DD-RSH-CAM predicts that gadolinium pyrosilicate [C2/m, no. 12] (-0.75% biaxial strain in the (100) plane) has a net magnetic moment μ of 1.27 μB per atom.

DFT-PBEsol predicts that RuCoPbO6 [P312] (at 6 GPa) has a net magnetic moment μ of 0.11 μB per atom.

mBEEF predicts that NiIrCo2 [F222] has a net magnetic moment μ of 1.35 μB per atom.

r²SCAN+rVV10 predicts that MnCo3 [Pm-3m] has a net magnetic moment μ of 2.24 μB per atom. In the lab, Co0.75Mn0.25 (alloy, Fm-3m) shows a saturation moment per atom of 0.5 μB (magnetisation).

SCAN gives Heusler MnCo2Si [Fm-3m] (+3% biaxial strain in the (110) plane) a net magnetic moment μ of 1.25 μB per atom. Experimentally, unstrained MnCo2Si (L2_1 Heusler, Fm-3m) has a saturation moment per atom of 1.23 μB.

DFT (LDA) gives MnHgSe2 [R-3m] a net magnetic moment μ of 0.68 μB per atom.

PBEsol+U predicts that yttrium nickelate [R-3c, no. 167] (on the lattice of LaNiO3) has a net magnetic moment μ of 0.20 μB per atom.

r²SCAN+D3(BJ) gives GdHBr2 [P6_3/mmc, no. 194] a net magnetic moment μ of 1.75 μB per atom.

optB88-vdW predicts that Sc3Ti3W2Zn4 [I4/mmm, no. 139] has a net magnetic moment μ of 0.08 μB per atom.

TASK gives VPt2S3Se3 [P3m1, no. 156] a net magnetic moment μ of 0.12 μB per atom.

DFT (LDA) gives CoNi5 [P-62m, no. 189] a net magnetic moment μ of 0.79 μB per atom.

r²SCAN+rVV10 gives Sr2CrNbO6 [C2/m, no. 12] (+3% uniaxial strain along [010]) (remark: not the ground state) a net magnetic moment μ of 0.30 μB per atom.

DFT-r2SCAN gives MgMnC2O6 [R-3, no. 148] (-0.5% biaxial strain in the (10-10) plane) a net magnetic moment μ of 0.50 μB per atom.

r²SCAN+rVV10 predicts that MnIn2S2Se2 [P1, no. 1] has a net magnetic moment μ of 0.71 μB per atom.

r²SCAN+rVV10 gives TiMn2Ga [Fm-3m, no. 225] (+2.4% biaxial strain in the (001) plane) (remark: doubtful) a net magnetic moment μ of 1.21 μB per atom.

AM05 gives FeIr3 [P4/mmm, no. 123] (+3.6% biaxial strain in the (110) plane) a net magnetic moment μ of 0.00 μB per atom.